Simulation summary

We ran DFT (PBEsol) on a (100)-oriented tetragonal La<sub>2</sub>Ni<sub>2</sub>In surface (P4/mbm) (15.0 Å slab) and found that its computed energy gap is 0.00 eV. In the lab, bulk La2Ni2In (tetragonal Mo2FeB2 type, P4/mbm) shows a band gap of 0 eV (metallic, no gap). We ran DFT (PBE) on a (110)-oriented L21 MnAu<sub>2</sub>Al surface (4.5 Å slab) and found that its D(E) averaged from about 0.2 eV below to about 0.2 eV above E<sub>F</sub> is 0.482 states/eV per atom, its DOS spin polarization near E<sub>F</sub> is -4.60 % and its maximum atom-resolved spin moment is 4.200 μB. We ran DFT (PBE) on a (100)-oriented famatinite-type Cu<sub>3</sub>SbSe<sub>4</sub> surface (14.3 Å slab) and found that its specific surface energy is 0.49 J m⁻². When Pd substituting for Ni (site 2 of 3) in Co3Pt2Ni3 (Pmmm) (16.7% Pd) is calculated with DFT (PBE), the D(E) averaged from about 0.4 eV below to about 0.4 eV above E<sub>F</sub> is 1.209 states/eV per atom, the DOS spin polarization near E<sub>F</sub> is -60.55 %, the total magnetization of the cell is 16.59 μB and the maximum atom-resolved spin moment is 1.848 μB. When a (100)-oriented monoclinic ordered Sc<sub>0.8</sub>In<sub>0.2</sub>N surface (C2/m) (4.6 Å slab) is calculated with DFT (PBEsol), the vacuum work function is 3.66 eV. When a sheet of Bi2S3 (R-3m) (1 layer) is calculated with DFT (LDA), the cleavage energy E<sub>cl</sub> is 0.28 J m⁻². We ran PET-OMAD-S (machine-learned potential) on monoclinic ordered Sb<sub>2</sub>Se<sub>1.5</sub>Te<sub>1.5</sub> (C2/m) and found that its lowest optical-branch frequency at the BZ center (negative for an imaginary mode) is 28.27 1/cm. When a substitutional magnesium impurity at the lithium site (Mg<sub>Li</sub>) in rhombohedral LiAl (R-3m) (25% Mg-doped, under +2% (111) epitaxial strain) is calculated with DFT (r2SCAN), the D(E) averaged from about 0.4 eV below to about 0.4 eV above E<sub>F</sub> is 0.291 states/eV per atom. When tetragonal V<sub>2</sub>MnFe (P4/mmm) is calculated with DFT (PBEsol), the D(E) averaged from about 0.4 eV below to about 0.4 eV above E<sub>F</sub> is 0.922 states/eV per atom, the DOS spin polarization near E<sub>F</sub> is 29.30 % and the maximum atom-resolved spin moment is 0.846 μB. We ran MS2 on AlN (F-43m) (remark: doubtful: it includes the strain energy of another functional's geometry) and found that its ΔH<sub>f</sub> is -1.46 eV/atom. In experiments on AlN (P63mc), the formation enthalpy is -318 kJ/mol, or -1.648 eV/atom (298.15 K). We ran DFT (LDA) on a (100)-oriented tetragonal BaAgNiP<sub>2</sub> surface (I-4m2) (8.2 Å slab) (remark: doubtful: it includes the strain energy of another functional's geometry) and found that its specific surface energy is 0.77 J m⁻². We ran SevenNet-l3i5 (machine-learned potential) on tetragonal CaYAsS (P4/mmm) and found that its ΔH<sub>f</sub> is -1.81 eV/atom. When cubic AuCdSb (F-43m) is calculated with DFT (LDA), the D(E) averaged from about 0.2 eV below to about 0.2 eV above E<sub>F</sub> is 0.272 states/eV per atom and the ⟨v<sub>F</sub>⟩ is 9.416 10⁵ m/s. When the (100) surface of tetragonal LaOCl (P4/nmm) (6.2 Å film) is calculated with DFT (r2SCAN), the ionisation energy is 5.60 eV. We ran DFT (r2SCAN) on a (111)-oriented cubic PbF<sub>2</sub> surface (6.8 Å slab) (remark: doubtful: it includes the strain energy of another functional's geometry) and found that its specific surface energy is 0.23 J m⁻². We ran DFT (LDA) on Al3InO6 (R3) and found that its computed energy gap is 3.84 eV.